Calculated properties

Crystal & Space group & Case & lab value & Method & Result \\
\hline
alpha-Bi2SeO5 & Aem2 & +4.5% biaxial strain in the (010) plane & unstrained Bi2SeO5 (Aem2): volume 15.91 Å³/atom (293 K, diffraction) & PET-OMat-S+D3(BJ) (machine-learned potential) & volume 17 Å³ per atom \\
NiIrScGe$_2$ & I$\bar{4}$m2 & - & - & PBEsol & formation energy -0.6 eV per atom \\
IrRhGe4 & P4/mmm & - & - & SCAN & density of states within about 0.2 eV of the Fermi level 0.373 states/eV per atom \\
Ag$_2$ScMg & P4/mmm & - & - & PBEsol & bulk modulus 78 GPa \\